Formula; Symmetry; Case; Method; Average volume per atom [Å^3/atom]; measured
AlInO3; R-3c, #167; -; LDA; 9.7; -
Rh; Fm-3m; -; rSCAN; 13.9; volume = 13.75 Å³/atom (diffraction)
IMoP; P-6m2, #187; -; rev-vdW-DF2; 20.7; -
FTa2; C2/m, #12; -; r2SCAN; 15.9; -
Cd5HgSe5Te; P3m1, #156; -; Stillinger-Weber (force field); 28.7; -
NbS4W; P-6m2, #187; +1% biaxial strain parallel to (0001); PBE+D3(BJ); 18.3; -
ordered PdSi0.25Ge0.75; P21/m, #11; pressurized to 12 GPa; PBEsol; 14.5; -
C4Ti3V; Pm-3m, #221; -; rev-vdW-DF2; 9.8; -
ordered Ga0.5Al0.5P; P3m1, #156; -; PBEsol; 20.3; -
ordered Mg0.5Hg0.5Se; P-4m2, #115; -; LDA; 26.9; -
CSi3; P3m1, #156; -0.5% biaxial strain parallel to (0001); PBEsol; 14.5; -
Ga2InN3; P63mc, #186; -; PBEsol; 12.7; -